First-principles data

GGA-PBEsol predicts that Mg4AlSn [P4/mmm] has a formation energy of -0.02 eV/atom.
r2SCAN+rVV10 predicts that Ni5Ge [C2/m] has a net magnetic moment of 0.31 μB/atom.
optB86b-vdW predicts that ordered Mg0.5Zn0.5Sc [P4/mmm] (remark: doubtful) has a mean Fermi velocity of 1.930 10⁵ m/s.
GGA-PBEsol predicts that hexagonal SnMn3 [P63/mmc] has a density of states within about 0.4 eV of the Fermi level of 1.250 states/eV per atom, a spin polarisation near the Fermi level of 31.95 % and a largest spin moment on one atom of 1.647 μB. When SnMn3 (P63/mmc) is measured, the ordered moment is 3 μB (hexagonal, AB-stacked breathing kagome, for Mn, neutron diffraction).
HSE06+D3(BJ) gives HfTe3 [P21/m] a computed band gap of 0.00 eV.
GGA-PBEsol gives the (10-10) surface of Sr6PtBi2 [P-62m] (22.9 Å film) a surface energy of 0.48 J/m2.
r2SCAN+rVV10 predicts that AlFeLa2O6(100) surface [I4/m] (film thickness 5.4 Å) (remark: not the ground state) has a computed band gap of 1.36 eV.
MS-PBEl predicts that a (001)-oriented film of Ni2Co6Fe (~10 Å thick, indexed on the ordered crystal's axes) has a work function of 4.30 eV.
GGA-PBEsol predicts that AgRh2Ba4 [I-42d] has a density of states within about 0.4 eV of the Fermi level of 0.483 states/eV per atom.
r2SCAN+rVV10 predicts that Ni substituting for Rh in RhTe6I3 [R-3c] (1 in 4) has a lattice constant a of 15.47 Å, a lattice constant c of 9.984 Å, a mean distance from the doped site to its 6 nearest neighbours of 2.712 Å and a change in volume per atom of -0.324 %.
DD-RSH-CAM predicts that Ga2Al2Mn3YO12 [C2/m] (remark: not the ground state) has a computed band gap of 5.92 eV.
r²SCAN predicts that a neutral Yb-on-Cd antisite in YbCu4Cd [F-43m] (24-atom cell) (remark: doubtful: the average over energy may be far from the value at the Fermi level itself, and can even change the other way) has a density of states within about 0.4 eV of the Fermi level of 2.076 states/eV per atom.